tetragonal Tm2Ge2O7: theory against experiment

Volume: calculated: HSE06 hybrid DFT 12.63 Å³/atom; r2SCAN meta-GGA 12.59 Å³/atom | experiment: 12.78 Å³/atom (diffraction)